Calculated properties

Calculations on BaSbO3 in R-3 (-2.25% biaxial strain in the (11-20) plane) with HSE06 yield a volume per atom of 14.8 A^3/atom.

With HSE06, we obtain for In3AlSe4 in Pm-3m a computed VBM–CBM gap of 0.00 eV.

With WC, we obtain for ZnNa4As2 in R-3m (remark: without LO-TO splitting) a maximum zone-center phonon frequency (no LO-TO splitting) of 343 cm⁻¹.

Calculations on RuTi2NbN4 in P3m1 with PBEsol yield a min. optical phonon freq. at Γ (imag. as negative) of 129.6 cm⁻¹.

Calculations on La2SrS2H4 in I4/mmm with PBEsol+D3(BJ)+SOC (remark: doubtful) yield an electron band mass of 0.99 m_e.

With PBEsol, we obtain for Cd2GaPN4 in Pmn21 (on the lattice of Cd2InPN4) a min. optical phonon freq. at Γ (imag. as negative) of 78.08 cm⁻¹.

With PET-OMat-S (machine-learned potential), we obtain for Fe2BaSb2 in I4/mmm (remark: not the ground state) a min. optical phonon freq. at Γ (imag. as negative) of 76.34 cm⁻¹.

Calculations on Cu3Au-type InPt3 with optPBE-vdW yield a formation energy of -0.34 eV atom⁻¹.

With PET-OMat-S (machine-learned potential), we obtain for In4AuCu in P4/mmm a B0 of 53 GPa.

Calculations on MAX-phase AlTi2N (-1% (0001) biaxial strain) with r²SCAN+D3(BJ) yield a computed VBM–CBM gap of 0.00 eV. When unstrained AlTi2N (MAX phase, P63/mmc) is measured, the band gap is 0 eV (a metal, no gap).

With HISS, we obtain for In3BP4 in R3m a computed VBM–CBM gap of 0.76 eV.

Calculations on In4Cr in Im-3m with GAM yield a min. optical phonon freq. at Γ (imag. as negative) of 41.65 cm⁻¹.

Calculations on PbFeRuZr in F-43m with HSE06 (remark: doubtful) yield a computed minimum vertical band gap of 0.989 eV.

Calculations on PbIrNb in F-43m with optB88-vdW yield a hole effective mass mh* harmonically averaged over directions of 0.358 m_e, a G_Hill of 52.86 GPa, a polycrystalline Young's modulus (Hill) of 142.3 GPa, an elastic stiffness constant C11 of 232.3 GPa and an elastic stiffness constant C12 of 114.8 GPa.

Calculations on Sn3TeS3Se2 in Cm with TPSS (remark: doubtful: the gap is so narrow that the bands may be crossed or inverted) yield a computed minimum vertical band gap of 0.114 eV.

With DD-RSH-CAM, we obtain for K2ScH5 in P4/mmm (on the lattice of K2AlH5) a computed minimum vertical band gap of 5.247 eV.

With PBEsol, we obtain for K2YBiS4 in P2/m (+0.75% uniaxial strain along [100]) a strain energy per atom of 0.328 meV atom⁻¹ and a uniaxial normal stress (compression negative) of 0.545 GPa.

Calculations on InSc2BN4 in Pm with HSE06 yield a formation energy of -0.85 eV atom⁻¹.

With HSE06, we obtain for AlB2-type scandium diboride (-1.5% [0001] uniaxial strain) (remark: without LO-TO splitting) a maximum zone-center phonon frequency (no LO-TO splitting) of 827 cm⁻¹.

With PET-OMAD-S (machine-learned potential), we obtain for PbSi2Ge in Cm a G_Hill of 26.00 GPa, a polycrystalline Young's modulus (Hill) of 67.67 GPa, a largest normal-mode wavenumber at the simulation cell's Brillouin-zone center of 431.2 cm⁻¹, an energy relative to the composition-weighted average of PbSi3 and PbGe3 in their C2/m forms of 6.927 meV atom⁻¹, a Hill-averaged Poisson ratio of 0.301 and a polycrystalline P-wave velocity of 4.048 km s⁻¹.

Calculations on Ti3TaC4 in Cmmm with PBEsol yield a computed VBM–CBM gap of 0.00 eV.

With PET-OMat-S (machine-learned potential), we obtain for lanthanum tantalate (LaTaO4) in I4_1/a (+1.2% (001) biaxial strain) a volume per atom of 14.6 A^3/atom. Measurements on unstrained LaTaO4 (Cmc21) find a volume of 13.61 Å³/atom (diffraction).

With optPBE-vdW, we obtain for ZnNaRbS2 in C2/c an electron band mass of 0.27 m_e.

With WC, we obtain for AgCdPt3 in P2/m (remark: doubtful: it includes the strain energy of another functional's geometry) an energy relative to the composition-weighted average of Pt3Ag2 and Pt3Cd2 in their R-3m forms of -40.25 meV atom⁻¹.